With PBEsol, we obtain for a (0001)-oriented hexagonal Ti₃Sn surface (7.0 Å slab) a γ_surf of 1.83 J/m^2. Calculations on Te-I with PET-OMat-S (machine-learned potential) yield a volume of 35.2 Å³ per atom. Measurements on it find a volume of 33.94 Å³/atom (diffraction). With PBE0@PBE, we obtain for a (110)-oriented GaP surface (7.8 Å slab) a theoretical direct band gap of 3.236 eV. Experiment gives bulk GaP (zincblende, F-43m) a smallest direct gap of 2.78 eV (300 K). Calculations on WTiO₄ (space group Cmmm) with PBEsol (remark: doubtful: the average over energy may be far from the value at the Fermi level itself, and can even change the other way) yield a DOS near E_F (about ±0.4 eV) of 0.540 states/eV per atom. Calculations on GaAl2Sb3 (space group Cm) with PBEsol yield a lattice constant a of 7.532 Å, a cell length b of 13.05 Å and a c-axis length of 7.533 Å. Calculations on TiTa₂Nb₂N₅ (space group C2/m) with LDA+U yield a DOS near E_F (about ±0.4 eV) of 0.355 states/eV per atom. With LDA, we obtain for Mg2PtSi (space group P63/mmc) a volume of 16.4 Å³ per atom. When it is measured, the volume is 16.73 Å³/atom (diffraction). With PBEsol, we obtain for Pb₃C₂Ge (space group C222₁) a formation energy per atom of 1.20 eV/atom. Calculations on a (112̄0)-oriented GaAl₂As₂P surface (space group P3m1) (4.0 Å slab) with PET-MAD-S 1.6 (machine-learned potential) yield a γ_surf of 0.67 J/m^2. Calculations on KRb3Hg2O4 (space group Amm2) with SevenNet-l3i5 (machine-learned potential) yield a bulk modulus K of 22 GPa. With PBEsol, we obtain for a neutral vacancy on the Ca sublattice (10-fold site) in gamma-Ca₃P₂O₈ (52-atom host supercell) (remark: doubtful: the moment doesn't fit the electron count, so bands are partly filled on this k-mesh) a net magnetic moment of the simulation cell (spin only) of 1.683 μB and a largest local spin magnetic moment μ_spin of 0.232 μB. Calculations on a (001)-oriented scheelite-type CaZnF₄ surface (11.0 Å slab) with PET-MAD-S 1.6 (machine-learned potential) yield a γ_surf of 0.62 J/m^2. Calculations on a (100)-oriented Sb₂Te₃ surface (space group Immm) (8.6 Å slab) with PBEsol yield a theoretical electronic band gap of 0.00 eV. As measured, bulk Sb2Te3 (layered quintuple-layer structure, R-3m) has a band gap of 0.2 eV (scanning tunneling spectroscopy). With r²SCAN, we obtain for a (11-20) film of KYF4 (about 8 Å thick (on the ordered crystal's own axes), with Na for the outermost K) an E_vac − E_CBM of 0.98 eV. With rev-vdW-DF2, we obtain for a neutral vacancy on the Te sublattice (next to 3 Ga) in Ge₂SbGaTe₅ (space group P3m1) (relative to the pure elements, supercell of 36 atoms) a formation energy of 1.00 eV. With r²SCAN, we obtain for Ba₂SrHfTi₂O₉ (space group Cmmm) (remark: doubtful: the cell and its end members may not have kept one structure) a ΔH_mix relative to Ba₂SrTi₃O₉ (Cmmm) and Ba₂SrHf₃O₉ (Cmmm) of 9.042 meV per atom.